Computed values

Crystal  Symmetry  Case  Method  Remark  Volume [Å³/atom]  experimental value
monoclinic Pb<sub>3</sub>CdSeTe<sub>3</sub>  Cm, no. 8  under biaxial strain of +2% in the (001) plane  PBEsol  -  31  -
Ag2Li2TiS4  I-42m  -  WC  -  20  -
rhombohedral Co<sub>3</sub>Si<sub>2</sub>  R-3m, no. 166  -  SevenNet-l3i5 (machine-learned potential)  -  12  -
Cd2Zn2Hg2S3Se3  P1  P1 order with 56% unlike pairs  MACE-MPA-0 (machine-learned potential)  -  26  -
chalcostibite CuSbS<sub>2</sub>  -  [010] axis strained uniaxially by -1.2%  r2SCAN  -  21  unstrained CuSbS2 (Pnma): volume 20.69 Å³/atom (diffraction)
rhombohedral WCl<sub>6</sub>  R-3, no. 148  external pressure of 1.5 GPa  vdW-DF-C09  -  22  WCl6 (R-3) at ambient pressure: volume 25.50 Å³/atom (diffraction)
monoclinic HfTiTa<sub>2</sub>Si<sub>8</sub>  P2, no. 3  -  PBEsol  -  15  -
Sn2PtS3Se3  P3m1  -  r2SCAN+D3(BJ)  -  23  -
SrMoO3  Imma  -0.8% biaxial strain in the (001) plane  PBEsol  -  12  -
rhombohedral Ba<sub>3</sub>ZnSe<sub>4</sub>  R-3c, no. 167  -  PBEsol  -  32  -
AlSiO3  P-31m  -1% uniaxial strain along [1-100]  HSE06  -  11  -
Mo3RuIrPt  Amm2  at 4 GPa  r2SCAN  -  15  -
trigonal Ta<sub>2</sub>TiSiC<sub>4</sub>  P3m1, no. 156  P3m1 ordering, 40% unlike pairs  MACE-MPA-0 (machine-learned potential)  -  13  -
orthorhombic Cd<sub>2</sub>Al  Immm, no. 71  -  PBEsol  -  20  -
15R-ZnS  -  under biaxial strain of +1.5% in the (0001) plane  LDA  -  19  unstrained ZnS (15-layer polytype, R3m): volume 19.85 Å³/atom (diffraction)
A15 Zr<sub>3</sub>Au  Pm-3n, no. 223  under biaxial strain of -2% in the (110) plane  PET-OMat-S (machine-learned potential)  -  21  unstrained Zr3Au (Pm-3n): volume 20.64 Å³/atom (diffraction)
SiO2  P6322  -0.8% uniaxial strain along [11-20]  Vashishta (force field)  doubtful: this method may have relaxed the cell to another structure than the given one  15  unstrained SiO2 (P3221): volume 12.55 Å³/atom (diffraction)
tetragonal CaMg<sub>2</sub>Au<sub>2</sub>  I4/mmm, no. 139  -  PBEsol  -  22  -
hexagonal Mg<sub>3</sub>Y<sub>3</sub>RhCuZn  P-62c, no. 190  -  r2SCAN  -  21  -
monoclinic AsTe<sub>2</sub>  C2/m, no. 12  -  PET-OMat-S (machine-learned potential)  -  30  -
triclinic C<sub>3</sub>H<sub>6</sub>N<sub>8</sub>  P-1, no. 2  under biaxial strain of +2% in the (001) plane  rVV10  -  9  unstrained C3H6N8 (P-1): volume 8.57 Å³/atom (150 K, diffraction)
orthorhombic Rb<sub>3</sub>ReO<sub>4</sub>  Imm2, no. 44  [001] axis strained uniaxially by +2.4%  PBEsol  -  22  -
orthorhombic Fe<sub>2</sub>PtPd<sub>3</sub>Rh<sub>2</sub>  Pmmm, no. 47  -  PET-OMat-S (machine-learned potential)  -  14  -
orthorhombic SiGe<sub>10</sub>C<sub>3</sub>  Imm2, no. 44  -  PBEsol  -  18  -
rhombohedral GeSi<sub>8</sub>C  R3m, no. 160  -  GFN1-xTB (tight binding)  -  20  -
monoclinic ordered W<sub>0.25</sub>Mo<sub>0.75</sub>N  C2/m, no. 12  [001] axis strained uniaxially by -2%  r2SCAN  -  10  -
tetragonal Ag<sub>2</sub>CuAl<sub>2</sub>  I4/mmm, no. 139  -  vdW-DF3-opt1  -  15  -
Pd5Al  Pmmn  -  PET-OMAD-S (machine-learned potential)  -  14  -
orthorhombic TiAlMo<sub>5</sub>  Fmm2, no. 42  external pressure of 6 GPa  HSE12  -  15  -
triclinic ZrTeFI  P1, no. 1  -  r2SCAN+D3(BJ)  -  25  -
tetragonal SrMg<sub>2</sub>P<sub>2</sub>  I4/mmm, no. 139  -  HSE06  -  23  -
Na2CaSiSe4  I-42m  -  r2SCAN  -  26  -